First-principles data

DFT (PBEsol) predicts that C49 titanium disilicide (Cmcm, No. 63) (+4.5% [001] uniaxial strain) has a volume per atom of 14 Å³ per atom. When unstrained TiSi2 (Fddd) is measured, the volume is 14.14 Å³/atom (diffraction).
DFT (PBEsol) gives indium monoantimonide (P4/nmm, No. 129) a D(E) averaged from about 0.4 eV below to about 0.4 eV above E_F of 0.360 states/eV per atom and a largest normal-mode wavenumber at the simulation cell's Brillouin-zone center of 144.8 cm^-1.
DFT (PBEsol) predicts that Bi2GeO5 (Cmc21, No. 36) ((100) plane strained biaxially by -0.75%) has a volume per atom of 14 Å³ per atom. Experiment gives unstrained Bi2GeO5 (Cmc21) a volume of 14.46 Å³/atom (diffraction).
AM05 gives K2BaPtO4 (I-4m2) a volume per atom of 18 Å³ per atom.
DFT (PBEsol) predicts that Ag3Si2 (R-3m) has a ΔH_f of 0.2 eV atom⁻¹.
hybrid DFT (HSE06) predicts that ordered Ba2As0.5P0.5 (P4/mmm, No. 123) has a computed band gap of 0.0 eV.
rVV10 gives NbSnS2Se2 (P-3m1) a D(E) averaged from about 0.2 eV below to about 0.2 eV above E_F of 0.412 states/eV per atom.
HSE06+D3 gives CaMgVI6 (P312, No. 149) ((0001) plane strained biaxially by -1%) a volume per atom of 36 Å³ per atom.
DFT (r2SCAN) predicts that MgZn2SeTe2 (P3m1, No. 156) has a mean κ_lat (T = 300 K) of 6.566 W m-1 K-1, a lattice thermal conductivity κ_⊥ (normal to c) at room temperature of 6.658 W m-1 K-1, a κ_L,c(300 K) of 6.381 W m-1 K-1 and a κ_l,avg (300 K, no isotope scattering) of 6.783 W m-1 K-1.
r2SCAN+rVV10+SOC predicts that TeSe3O8 (Ama2) (-1% uniaxial strain along [010]) has a strain-induced change in total energy of 0.138 meV/atom and a uniaxial stress (tension positive) of -0.302 GPa.
PET-OMat-S (machine-learned potential) predicts that ordered Si0.5Sn0.5 (Cm, No. 8) (at a pressure of 6 GPa) has a volume per atom of 25 Å³ per atom.
DFT (r2SCAN) predicts that SnSTe (F-43m, No. 216) has a volume per atom of 29 Å³ per atom.